Computed values

SnGe (P6_3mc) by SCAN -> electronic DOS in a window of about ±0.2 eV centered on the Fermi energy 0.030 states/eV per atom, energy per atom referenced to the P21 structure -93.22 meV atom⁻¹
RbKS5 (Cm) by MACE-MPA-0 (machine-learned potential) -> lowest zone-centre optic mode frequency (negative when imaginary) 38.68 cm-1
Al6P4SbAs (C222) by HSE -> V/N 22.2 A^3/atom
POI3 (Pmn21), +0.5% uniaxial strain along [001] by PBEsol+D3 (remark: doubtful: it relaxed to a cell whose proportions differ from the given one's by over 8%) -> computed band gap 1.45 eV
Na4K2I5Cl (C2/m), +2.4% shear strain between [010] and [001] by GGA-PBEsol -> electron band mass 0.30 m_0
CoNi12Ag3 (P4/mmm) by r²SCAN -> electronic DOS in a window of about ±0.4 eV centered on the Fermi energy 1.089 states/eV per atom, spin polarization around the Fermi energy -71.05 %, VRH shear modulus G 78.84 GPa, Young's modulus (Voigt–Reuss–Hill average) 207.2 GPa, second-order elastic constant C11 249.3 GPa, second-order elastic constant C12 150.5 GPa
CrZnO2 (R-3m), using the MoZnO2 cell parameters by PBEsol+DMFT -> highest long-lived on-site d-electron moment in the paramagnetic (PM) phase 2.680 μ_B, largest unscreened (instantaneous) d-shell local moment 2.903 μ_B
KMoOsO6 (P-31m) by CHGNet 0.3.0 (machine-learned potential) -> V/N 15.9 A^3/atom
C17H13F3O5S (P-1), at 0.5 GPa by HSE06+D3(BJ) (remark: doubtful: the cell isn't fully relaxed) -> V/N 9.9 A^3/atom; vs measured: C17H13F3O5S (P-1) at ambient pressure: volume 10.85 Å³/atom (273 K, diffraction)
MnFe3Al4 (P4/mmm) by r2SCAN+rVV10 -> bulk elastic modulus 147 GPa
TiNi3 (Pmmn) by LDA -> electronic DOS in a window of about ±0.2 eV centered on the Fermi energy 0.499 states/eV per atom
SiTe2 (Pa-3), +1.6% uniaxial strain along [111] by r²SCAN -> electronic DOS in a window of about ±0.4 eV centered on the Fermi energy 0.564 states/eV per atom, E_strained − E_unstrained 1.388 meV atom⁻¹, uniaxial normal stress (compression negative) 1.005 GPa